First-principles data

| formula | symmetry | system | functional | result | experiment |
|---|---|---|---|---|---|
| Cd1 Cl1 H1 O1 | P-3m1, #164 | - | r2SCAN+rVV10 | vertical energy gap from the conduction band edge to the next band up 2.41 eV; closest approach in energy of the top valence band to the next lower band around the VBM 0.00 eV; hole effective mass in the lightest direction 1.49 m₀; effective hole mass m_h* along the direction of largest mass 10.08 m₀; abs(E_v↑ − E_v↓) 0.00 eV; splitting between the top two valence bands at the VBM 0.00 eV | - |
| Pd-Sn compound PdSn2 | I4/mcm, #140 | - | DFT-r2SCAN | magnetic moment per atom 0.0 μB/atom | - |
| defect chalcopyrite CdIn2Se4 | I-4 | - | r2SCAN+rVV10 | E_f -0.7 eV atom⁻¹ | - |
| Cu1 La2 Li1 O2 Se2 | P4/nmm, #129 | - | DFT-r2SCAN | compression modulus 72 GPa | - |
| LiIn5Se8 (lithium indium selenide) | P-42m, #111 | - | DD-r2SCANH with spin-orbit coupling | theoretical VBM–CBM gap 2.0 eV | - |
| Ge2P2S6 | R-3 | - | DFT-HSE06 | theoretical VBM–CBM gap 2.0 eV | - |
| W-Pt compound WPt3 | C2/m, #12 | start: r²SCAN | G0W0@r2SCAN | Z(E_F) from r2SCAN-based G0W0 0.73; reduction in band dispersion at E_F by G₀W₀ corrections to r²SCAN 6 %; G0W0 occupied bandwidth (r2SCAN starting point) 10.83 eV | - |
| calcite-type ZnCO3 | - | - | DFT-r2SCAN | cell volume per atom 9 Å³ per atom | volume 9.39 Å³/atom (diffraction) |